Computed values

| Crystal | Space group | Case | Functional | Remark | Result | expt. |
|---|---|---|---|---|---|---|
| LaPt$_2$Si | Cmcm | compare: mixture | LDA | - | volume in the local-density approximation 19.05 Å³/atom; E$_{form}$ calculated within the LDA -1.151 eV per atom | - |
| Ru$_8$B$_7$P | Amm2 | compare: mixture | LDA | - | volume in the local-density approximation 10.16 Å³/atom; E$_{form}$ calculated within the LDA -0.354 eV per atom | - |
| VCo$_5$Pt$_2$ | Amm2 | compare: mixture | LDA | - | volume in the local-density approximation 11.43 Å³/atom; E$_{form}$ calculated within the LDA -0.201 eV per atom; largest magnetic moment on any atom from DFT-LDA 1.64 Bohr magnetons | - |
| Mg$_2$Ru$_5$Sn$_3$ | C2/m | compare: mixture | LDA | - | volume in the local-density approximation 15.20 Å³/atom; E$_{form}$ calculated within the LDA -0.123 eV per atom | - |
| Na$_2$Si$_3$O$_7$ | C2/c | compare: mixture | LDA | - | volume in the local-density approximation 9.81 Å³/atom; E$_{form}$ calculated within the LDA -2.870 eV per atom | - |
| gamma-MoC | P-6m2 | compare: mixture | LDA | - | volume in the local-density approximation 10.00 Å³/atom; E$_{form}$ calculated within the LDA -0.230 eV per atom | formation enthalpy = -8.4 kJ/mol (simple hexagonal, 298 K) |
| YPtAl | P$\bar{6}$2m | compare: structure | LDA | - | volume in the local-density approximation 18.78 Å³/atom; E$_{form}$ calculated within the LDA -1.161 eV per atom | - |
| SrMnCl$_4$ | I4$_1$/a | compare: mixture | LDA | - | volume in the local-density approximation 23.87 Å³/atom; E$_{form}$ calculated within the LDA -1.864 eV per atom; largest magnetic moment on any atom from DFT-LDA 4.05 Bohr magnetons | - |
| perovskite LuCrO$_3$ | - | compare: elements | LDA | - | volume in the local-density approximation 10.04 Å³/atom; E$_{form}$ calculated within the LDA -3.071 eV per atom; largest magnetic moment on any atom from DFT-LDA 2.10 Bohr magnetons | - |
| ScPt2Al | Fm-3m | compare: mixture | LDA | - | volume in the local-density approximation 15.39 Å³/atom; E$_{form}$ calculated within the LDA -1.145 eV per atom | - |
| KAgS | P6$_3$/mmc | compare: structure | LDA | - | volume in the local-density approximation 22.83 Å³/atom; E$_{form}$ calculated within the LDA -0.706 eV per atom | - |
| PmSmN2 | R-3m | compare: mixture | LDA | 4f levels left out | volume in the local-density approximation 15.60 Å³/atom; E$_{form}$ calculated within the LDA -1.733 eV per atom | - |
| LaRuSi | P4/nmm | compare: unasked | LDA | - | volume in the local-density approximation 20.29 Å³/atom; E$_{form}$ calculated within the LDA -0.790 eV per atom | volume = 20.92 Å³/atom (diffraction) |
| TlCuS | P4/nmm | compare: structure | LDA | - | volume in the local-density approximation 19.13 Å³/atom; E$_{form}$ calculated within the LDA -0.258 eV per atom | formation enthalpy = -88.31 kJ/mol (298 K, EMF of cells with a Cu+ solid electrolyte) |
| ordered Cs$_{0.2}$Rb$_{0.8}$F | C2/m | compare: mixture | LDA | - | volume in the local-density approximation 23.23 Å³/atom; E$_{form}$ calculated within the LDA -2.804 eV per atom | - |
| 1T-MnO2 | P-3m1 | compare: structure | LDA | - | volume in the local-density approximation 10.02 Å³/atom; E$_{form}$ calculated within the LDA -1.803 eV per atom; largest magnetic moment on any atom from DFT-LDA 2.42 Bohr magnetons | MnO2 (Braunstein): formation enthalpy = -1.8 eV/atom (298 K); MnO2 (P42/mnm): volume = 9.30 Å³/atom (diffraction) |
| SbBO$_3$ | Pna2$_1$ | compare: mixture | LDA | - | volume in the local-density approximation 12.65 Å³/atom; E$_{form}$ calculated within the LDA -2.064 eV per atom | - |
| V$_2$Ni$_3$Si | R$\bar{3}$m | compare: mixture | LDA | - | volume in the local-density approximation 11.08 Å³/atom; E$_{form}$ calculated within the LDA -0.410 eV per atom; largest magnetic moment on any atom from DFT-LDA 0.15 Bohr magnetons | - |
| Cs2Li5Zn2Cl11 | R3 | compare: mixture | LDA | - | volume in the local-density approximation 24.97 Å³/atom; E$_{form}$ calculated within the LDA -1.828 eV per atom | - |
| YFeI | P6$_3$/mmc | compare: elements | LDA | - | volume in the local-density approximation 24.30 Å³/atom; E$_{form}$ calculated within the LDA -0.719 eV per atom; largest magnetic moment on any atom from DFT-LDA 0.89 Bohr magnetons | - |
| cubic NbC | - | compare: mixture | LDA | - | volume in the local-density approximation 10.84 Å³/atom; E$_{form}$ calculated within the LDA -0.628 eV per atom | volume = 11.16 Å³/atom (diffraction), formation enthalpy = -33.3 kcal/mol, or -0.722 eV/atom |
| cubic perovskite SrPdH$_3$ | - | compare: elements | LDA | - | volume in the local-density approximation 10.61 Å³/atom; E$_{form}$ calculated within the LDA -0.713 eV per atom | - |
| CsCl-type NiBe | - | compare: elements | LDA | - | volume in the local-density approximation 8.33 Å³/atom; E$_{form}$ calculated within the LDA -0.510 eV per atom | - |
| ordered Sr$_{0.5}$Ca$_{0.5}$F$_2$ | P4/mmm | compare: mixture | LDA | - | volume in the local-density approximation 13.85 Å³/atom; E$_{form}$ calculated within the LDA -4.193 eV per atom | - |
| LaIr$_3$B$_2$ | P6/mmm | compare: mixture | LDA | - | volume in the local-density approximation 13.41 Å³/atom; E$_{form}$ calculated within the LDA -0.650 eV per atom | volume = 13.82 Å³/atom (diffraction) |
| CuNiO$_2$ | P3$_1$21 | compare: mixture | LDA | - | volume in the local-density approximation 8.83 Å³/atom; E$_{form}$ calculated within the LDA -0.775 eV per atom; largest magnetic moment on any atom from DFT-LDA 0.80 Bohr magnetons | - |
| KBaNbO$_4$ | C2/m | compare: mixture | LDA | - | volume in the local-density approximation 17.28 Å³/atom; E$_{form}$ calculated within the LDA -2.895 eV per atom | - |
| rutile NbO$_2$ | P4$_2$/mnm | compare: structure | LDA | - | volume in the local-density approximation 11.42 Å³/atom; E$_{form}$ calculated within the LDA -2.878 eV per atom | formation enthalpy = -797 kJ/mol (rutile type); NbO2 (I41/a): volume = 11.59 Å³/atom (diffraction) |
| Ta$_{11}$W$_3$Pt$_2$Se$_2$ | P4mm | compare: mixture | LDA | - | volume in the local-density approximation 16.86 Å³/atom; E$_{form}$ calculated within the LDA -0.334 eV per atom | - |
| TaCo$_2$Ni$_7$ | P4/nmm | compare: mixture | LDA | - | volume in the local-density approximation 10.68 Å³/atom; E$_{form}$ calculated within the LDA -0.138 eV per atom; largest magnetic moment on any atom from DFT-LDA 1.73 Bohr magnetons | - |
| Ra$_2$SrMoO$_6$ | I4/m | compare: mixture | LDA | - | volume in the local-density approximation 15.49 Å³/atom; E$_{form}$ calculated within the LDA -2.925 eV per atom | - |
| LiMnPO4·6H2O | R3 | compare: mixture | LDA | - | volume in the local-density approximation 7.64 Å³/atom; E$_{form}$ calculated within the LDA -1.546 eV per atom; largest magnetic moment on any atom from DFT-LDA 4.11 Bohr magnetons | - |